DFT results

At the PBE+U level, EuCd$_{3}$Zn$_{8}$ (I4$_{1}$/amd) shows a cell volume per atom of 18.7 Å³/atom.
At the GFN1-xTB (tight binding) level, Ge3Sn (P2/m) (remark: without LO-TO splitting) shows a highest phonon wavenumber at q = 0 (without LO–TO splitting) of 270 1/cm.
At the SCAN level, Si$_{4}$C$_{3}$Ge (R3m) (remark: doubtful: it includes the strain energy of another functional's geometry) shows a ΔE$_{f}$ of 0.04 eV/atom.
At the GGA-PBEsol level, KCuF$_{3}$ (Pm$\bar{3}$m) shows a cell volume per atom of 12.9 Å³/atom. In experiments on KCuF3 (I4/mcm), the volume is 13.49 Å³/atom (diffraction).
At the r²SCAN level, LuYSc2O6 (P4/mmm) (on the lattice of LuYAl2O6) shows a reciprocal of the direction-averaged inverse hole effective mass of 0.629 m₀.
At the r²SCAN level, SrPbHf$_{2}$O$_{6}$ (P4/mmm) shows a cell volume per atom of 13.9 Å³/atom.
At the GGA-PBEsol level, PbSi$_{7}$C$_{8}$ (R3m) (-1% (0001) biaxial strain) shows an E$_{strain}$ of 3.769 meV atom⁻¹ and a mean biaxial stress (tension positive) of -5.254 GPa.
At the PBE0@PBE level, ordered AlP$_{0.5}$As$_{0.5}$ (R3m) (-3.6% (11$\bar{2}$0) biaxial strain, out-of-plane dimension fixed) shows a computed E$_{gap}$ of 2.28 eV.
According to LDA, ScSbSe2Te (R3m) has a ΔE$_{f}$ of -0.86 eV/atom.
According to GGA-PBE, Ti$_{3}$SiO$_{8}$ (Cmmm) has a reciprocal of the direction-averaged inverse hole effective mass of 2.326 m₀.
At the RPBE level, CuGaTe$_{2}$ (R3m) shows a computed E$_{gap}$ of 0.00 eV. In experiments on CuGaTe2 (I-42d), the band gap is 1.2 eV.
At the SCAN level, cubic Laves phase ZrIr$_{2}$ shows a near-Fermi-level density of states (DOS, window half-width ≈ 0.2 eV) of 0.907 states/eV per atom.
At the r²SCAN level, AlTaO$_{4}$ (P$\bar{1}$) (P$\bar{1}$-type order, 53% pairs of dissimilar atoms) shows a computed E$_{gap}$ of 3.99 eV.
According to PET-OMat-S+D3(BJ) (machine-learned potential), ordered Ga$_{0.5}$Al$_{0.5}$Bi (P$\bar{4}$m2) (-1% uniaxial strain parallel to [001]) (remark: without LO-TO splitting) has a highest phonon wavenumber at q = 0 (without LO–TO splitting) of 297 1/cm.
At the GGA-PBEsol level, Cu$_{2}$CdSnO$_{4}$ (P$\bar{3}$m1) (shear strain of +1.2% between the [1$\bar{1}$00] and [11$\bar{2}$0] directions) shows a near-Fermi-level density of states (DOS, window half-width ≈ 0.2 eV) of 0.426 states/eV per atom, a spin polarization near the Fermi level of -37.40 %, a highest spin moment of any atom of 0.179 μ_B, an E$_{strain}$ of 0.232 meV atom⁻¹ and a shearing stress (τ) of 0.414 GPa.
At the PET-OMat-S (machine-learned potential) level, TiZr$_{2}$TaSi$_{4}$ (Pmm2) shows a cell volume per atom of 17.0 Å³/atom.
According to GGA-PBE, Hf$_{2}$TiN$_{3}$ (I4/mmm) has a unit-cell edge length a of 3.151 Å, a length of lattice vector c of 13.44 Å, a ρ of 11.12 g/cm^3 and an average nearest-neighbour interatomic distance of 2.186 Å.
At the r²SCAN level, ordered GeS$_{0.5}$Te$_{0.5}$ (Cm) shows a computed lowest direct bandgap of 0.758 eV.
According to SevenNet-l3i5 (machine-learned potential), Pt3NiGe2Si2 (Pm) has a cell volume per atom of 15.3 Å³/atom.
According to revPBE, ordered Hf$_{0.5}$Ti$_{0.5}$N (P4/mmm) (+1% (001) biaxial strain) (remark: doubtful) has an E$_{strain}$ of 3.565 meV atom⁻¹.
According to GGA-PBE, TbHoCoGe$_{2}$ (C2/m) has a cell volume per atom of 19.8 Å³/atom.
At the GGA-PBEsol level, InGa3Al2N6 (Cm) (+1% biaxial strain in the (001) plane) shows an E$_{strain}$ of 2.721 meV atom⁻¹ and a mean biaxial stress (tension positive) of 3.815 GPa.
At the GGA-PBE level, ZrSn$_{3}$S$_{7}$Te (R3m) shows a cell volume per atom of 25.8 Å³/atom.
At the MEAM (force field) level, 2H-SiC (P6$_{3}$mc) (-2% (11$\bar{2}$0) biaxial strain) shows an E$_{strain}$ of 13.81 meV atom⁻¹ and a mean biaxial stress (tension positive) of -10.86 GPa.
According to PBE0@PBE, a 2D sheet of ordered SnS$_{0.5}$Se$_{1.5}$ has a conduction band minimum below the vacuum level of 4.80 eV.
According to GGA-PBEsol, Pb$_{2}$ZrTiO$_{6}$ (Pmm2) (-1% (100) biaxial strain) has a cell volume per atom of 13.4 Å³/atom.
At the HSE06@PBE level, SnSiO4 (P2) (-1% uniaxial strain along [010]) shows a computed lowest direct bandgap of 4.035 eV.
At the GGA-PBEsol level, BaReO$_{3}$ (P6$_{3}$mc) (-1% (0001) biaxial strain) shows an ε$_{zz}$ (z normal to the (0001) plane) of 0.073 %.
According to GGA-PBE, YAgGe (P$\bar{6}$2m) (-3% uniaxial strain parallel to [11$\bar{2}$0]) (remark: doubtful: the k-mesh, or the interpolation on it, may be too coarse) has a near-Fermi-level density of states (DOS, window half-width ≈ 0.2 eV) of 0.141 states/eV per atom.
According to r²SCAN, Bi₂TiAlO₆ (Fm3̄m) (P = 3 GPa) has a cell volume per atom of 11.3 Å³/atom.
At the GGA-PBE level, Cu2InAlO4 (Imm2) (+0.5% biaxial strain in the (100) plane) shows a cell volume per atom of 12.3 Å³/atom.
According to GGA-PBE, In$_{2}$Al$_{8}$P$_{5}$Sb$_{5}$ (Cm) (under uniaxial strain of +4.5% in the [010] direction, other dimensions fixed) has a reciprocal of the direction-averaged inverse hole effective mass of 0.346 m₀, an E$_{strain}$ of 16.65 meV atom⁻¹ and a σ$_{uniaxial}$ (tensile > 0) of 4.362 GPa.